First-principles data

At the PET-OMAD-S (machine-learned potential) level, RbPbI2Br (No. 123) (at 4 GPa) (remark: without LO-TO splitting) shows a highest zone-center phonon frequency of 173 cm-1.
At the PW91 level, magnesium cobalt oxide (MgCoO2) (No. 166) shows a net magnetic moment of 0.75 μB/atom.
According to GGA-PBEsol, monoclinic HfO2 (No. 14) (+3% biaxial strain in the (001) plane) has a mean in-plane stress, positive in tension of 11.90 GPa.
At the HSE06 hybrid DFT level, GeSe2 (No. 154) shows a theoretical band gap of 1.68 eV. In the lab, GeSe2 (amorphous) shows an optical gap of 2.2 eV (optical absorption).
At the GGA-PBEsol level, Ti3W3C5 (Cm) (+0.8% biaxial strain in the (001) plane) shows a longest distance from C to its first shell of neighbours of 2.201 Å and a strain normal to the (001) plane of -0.526 %.
At the GGA-PBE level, ordered Al0.625Ga0.375N (No. 81) (-2.4% biaxial strain in the (100) plane) shows a volume of 10.8 Å³/atom.
According to PW91, intermetallic Ag2InSn (No. 65) (remark: doubtful) has a density of states within about 0.2 eV of the Fermi level of 0.322 states/eV per atom.
According to GGA-PBE, vanadium selenide (VSe) (No. 194) (remark: not the ground state) has a density of states within about 0.2 eV of the Fermi level of 0.738 states/eV per atom, a spin polarisation near the Fermi level of 51.70 %, a largest spin moment on one atom of 1.993 μB, a Drude plasma energy (mean over directions) of 3.267 eV, a Drude plasma energy (along c) of 4.805 eV and a resistivity times mean free path, ρλ (mean over directions) of 17.24 10⁻¹⁶ Ω m².
At the GGA-PBE level, cobalt nickel boride (CoNiB2) (No. 31) shows a theoretical band gap of 0.00 eV.
According to MACE-MPA-0 (machine-learned potential), strontium ruthenium tin oxide (Sr3Ru2SnO9) (No. 123) has an elastic constant C44 of 68.24 GPa, a Poisson's ratio (Hill average) of 0.309, a longitudinal speed of sound in a polycrystal of 6.361 km/s, a transverse speed of sound in a polycrystal of 3.341 km/s and an elastic Debye temperature of 472.3 K.
According to DFT-LDA, GaB2N2As (No. 8) (-1.2% biaxial strain in the (001) plane) has a volume of 9.7 Å³/atom.
At the GGA-PBE level, strontium manganese iron oxide (Sr2MnFeO6) (No. 225) (at 7.5 GPa) shows a volume of 11.0 Å³/atom.
At the GGA-PBE level, intermetallic BeMg (No. 187) (at 8 GPa) shows a density of states within about 0.2 eV of the Fermi level of 0.217 states/eV per atom.
According to GGA-PBEsol, indium gallium aluminum oxide (InGaAl2O6) (No. 8) (+3% biaxial strain in the (010) plane) has a mean electron effective mass of 0.28 m_e.
At the GGA-PBE level, lithium bismuth titanium oxide (LiBiTi2O6) (No. 25) (+1.2% uniaxial strain along [100]) shows a volume of 13.8 Å³/atom.
At the GGA-PBEsol level, niobium molybdenum oxide (NbMoO5) (No. 38) shows a longest distance from Mo to its first shell of neighbours of 2.069 Å.
According to GW (G0W0@PBE), tetragonal SiS2 has a theoretical band gap of 4.27 eV.
At the PET-MAD-S 1.6 (machine-learned potential) level, TaNbN2 (P3m1) shows a formation energy of -0.93 eV/atom.
According to GGA-PBE, Zn4Se2STe (No. 6) has a mean electron effective mass of 0.12 m_e.
At the GGA-PBEsol level, KLaHfSnO6 (P4mm) (+1.2% biaxial strain in the (001) plane) shows an energy relative to the unstrained cell of 3.632 meV/atom and a mean in-plane stress, positive in tension of 3.786 GPa.
According to GGA-PBEsol, Mo2Ti2Si3Ge (No. 6) (+1% biaxial strain in the (001) plane, other dimensions held) has a mean distance to the nearest neighbour of 2.573 Å, a shortest distance from Ge to its first shell of neighbours of 2.604 Å and a longest distance from Ge to its first shell of neighbours of 3.073 Å.
At the GGA-PBEsol level, ZrMoO5 (Pm) shows a lattice constant a of 3.922 Å, a lattice constant b of 3.763 Å, a lattice constant c of 6.477 Å, a density of 4.683 g/cm³, a mean distance to the nearest neighbour of 1.880 Å and a β of the conventional cell of 97.59 °.
According to GGA-PBE, NaOH (P4/nmm) (remark: doubtful) has a volume of 14.8 Å³/atom. Experiment gives NaOH (P21/m) a volume of 10.98 Å³/atom (diffraction).
According to revTPSS, Au (No. 229) has a theoretical band gap of 0.00 eV. Measurements on Au (Fm-3m) find a band gap of 0 eV (a metal, no gap).